DFT results

## Mo4S7Se in Pm, Bi substituting for Mo (site 3 of 4), 1 in 8
PBE+D3(BJ) results
unit cell dimension a: 5.667 Å
b: 3.273 Å
unit cell dimension c: 11.96 Å
doped-site bond distance d_avg, averaged over the 6 nearest neighbours: 2.626 Å
per-atom volume change ΔV/V_0: 5.001 %

## Ga5AlN6 in P31m
PBE results
unit cell dimension a: 5.547 Å
unit cell dimension c: 5.211 Å
density ρ: 5.497 g/cm³
mean nearest-neighbour (NN) spacing: 1.940 Å
smallest interatomic separation: 1.904 Å

## Si3Ti3V2 in P63/mcm, #193, Mo substitutional on vanadium (Mo_{V}), 1 in 8
LDA results
unit cell dimension a: 7.236 Å
unit cell dimension c: 4.872 Å
doped-site bond distance d_avg, averaged over the 8 nearest neighbours: 2.536 Å
per-atom volume change ΔV/V_0: 0.795 %

## AlInO3 in R3c, #161, Cd substitutional on In (CdIn), 1 in 8
LDA results
unit cell dimension a: 5.104 Å
unit cell dimension c: 13.18 Å
doped-site bond distance d_avg, averaged over the 6 nearest neighbours: 2.260 Å
per-atom volume change ΔV/V_0: 0.129 %

## LaNaO2 in R-3m, #166
PBEsol results
unit cell dimension a: 3.645 Å
unit cell dimension c: 16.57 Å

## Al3Ga2N6Sc in C2/m, #12
PBE results
unit cell dimension a: 5.152 Å
b: 8.943 Å
unit cell dimension c: 5.184 Å
density ρ: 5.141 g/cm³
mean nearest-neighbour (NN) spacing: 2.052 Å
interaxial angle β in the conventional cell: 109.1 degrees

## hexagonal FeSe, As substitutional on Se (AsSe), 6.25% As
PBE results
unit cell dimension a: 3.824 Å
unit cell dimension c: 5.010 Å
doped-site bond distance d_avg, averaged over the 6 nearest neighbours: 2.522 Å
per-atom volume change ΔV/V_0: -0.340 %

## ordered LiCl0.5Br0.5 in P4/mmm, #123
PBE results
unit cell dimension a: 3.781 Å
unit cell dimension c: 5.327 Å

## Ge5Sn in P3m1, #156
PBEsol results
unit cell dimension a: 4.121 Å
unit cell dimension c: 10.12 Å

## BaHfO6SrTi in F-43m, #216
PBE results
unit cell dimension a: 8.159 Å

## Hf3S5Te, Bi substitutional on Te (BiTe) in a sheet, 1 in 4
PBE results
unit cell dimension a: 6.379 Å
separation of the outermost nuclei along the surface normal: 3.575 Å
doped-site bond distance d_avg, averaged over the 3 nearest neighbours: 3.095 Å
areal strain based on area per atom: -0.681 %

## Mg4PdZn in C2/m
PBE results
unit cell dimension a: 10.66 Å
b: 3.324 Å
unit cell dimension c: 6.668 Å
density ρ: 3.983 g/cm³
mean nearest-neighbour (NN) spacing: 2.770 Å
interaxial angle β in the conventional cell: 108.4 degrees

## hexagonal ReB2 in P63/mmc
r2SCAN results
unit cell dimension a: 2.907 Å
unit cell dimension c: 7.471 Å
experiment: a = 2.9, c = 7.478 Å (hexagonal, powder)

## Ba3O9TaTi2 in P2/m, #10
PBEsol results
unit cell dimension a: 5.672 Å
b: 4.011 Å
unit cell dimension c: 8.966 Å

## Ni2GeSi in P21/m
PBE results
unit cell dimension a: 5.296 Å
b: 3.403 Å
unit cell dimension c: 5.764 Å
density ρ: 6.973 g/cm³
mean nearest-neighbour (NN) spacing: 2.317 Å
interaxial angle β in the conventional cell: 90.04 degrees

## Pb3SnTe4 in R3m, #160, Bi substitutional on Sn (BiSn), 1 in 4
PBEsol results
unit cell dimension a: 9.051 Å
unit cell dimension c: 11.09 Å
doped-site bond distance d_avg, averaged over the 6 nearest neighbours: 3.213 Å
per-atom volume change ΔV/V_0: 0.296 %

## Al9BaFe2 in P6/mmm, #191, Cr substitutional on Fe (CrFe), 1 in 4
PBE results
unit cell dimension a: 8.083 Å
unit cell dimension c: 3.930 Å
doped-site bond distance d_avg, averaged over the 9 nearest neighbours: 2.526 Å
per-atom volume change ΔV/V_0: 1.795 %

## Cu6Zn in R-3m
PBEsol results
unit cell dimension a: 2.553 Å
unit cell dimension c: 43.34 Å
density ρ: 9.097 g/cm³
mean nearest-neighbour (NN) spacing: 2.521 Å
smallest interatomic separation: 2.515 Å

## C5Mo2TaW2 in P3m1, #156
r2SCAN results
unit cell dimension a: 2.934 Å
unit cell dimension c: 14.20 Å

## face-centered cubic Ni
PBEsol results
unit cell dimension a: 3.463 Å
density ρ: 9.386 g/cm³
mean nearest-neighbour (NN) spacing: 2.449 Å
average distance from Ni to its 12 nearest neighbors: 2.449 Å
experiment: a = 3.524 Å (fcc), density = 8890 kg/m³ (298 K, 99.6% pure)

## Heusler Ag2LiSn, Cd substitutional on Ag (CdAg), 12.5% Cd
PBE results
unit cell dimension a: 6.735 Å
doped-site bond distance d_avg, averaged over the 8 nearest neighbours: 2.969 Å
per-atom volume change ΔV/V_0: 2.291 %

## AuGe2PtZn2 in R3m, #160, Al substitutional on Ge (AlGe) (next to 1 Au, 3 Pt and 6 Zn), 1 in 8
PBEsol results
unit cell dimension a: 4.202 Å
unit cell dimension c: 20.98 Å
doped-site bond distance d_avg, averaged over the 10 nearest neighbours: 2.801 Å
per-atom volume change ΔV/V_0: -0.469 %

## Hg2S2Te3Zn3 in Cm, #8
PBEsol results
unit cell dimension a: 7.298 Å
b: 4.238 Å
unit cell dimension c: 17.58 Å
density ρ: 6.437 g/cm³
mean nearest-neighbour (NN) spacing: 2.557 Å
average distance from Zn to its 4 nearest neighbors: 2.584 Å

## delafossite CuInO2 in R-3m, #166
PBE results
unit cell dimension a: 3.360 Å
unit cell dimension c: 17.52 Å
experiment: a = 3.29, c = 17.39 Å (3-layer polytype, powder)